DFT results

formula & space group & system & theory & result & experiment \\
\hline
Nb2O5 & P2/m & - & HSE06@PBE & calculated minimum direct band gap 4.319 eV & Nb2O5 (orthorhombic, Pbam): band gap 3.5 eV \\
GdFeO3-type VLaO$_{3}$ & - & +1% biaxial strain in the (001) plane & PBEsol & total magnetic moment per atom 0.40 μB per atom & - \\
NiPtCo$_{2}$Fe$_{4}$ & Amm2, #38 & -2.4% uniaxial strain along [100] & PBE & total magnetic moment per atom 1.90 μB per atom & - \\
GaAl$_{2}$N$_{3}$ & P3m1, #156 & - & revPBE & calculated minimum direct band gap 3.168 eV & GaAl2N3 (alloy, P63mc): band gap 4.87 eV (film, optical transmittance and reflectance) \\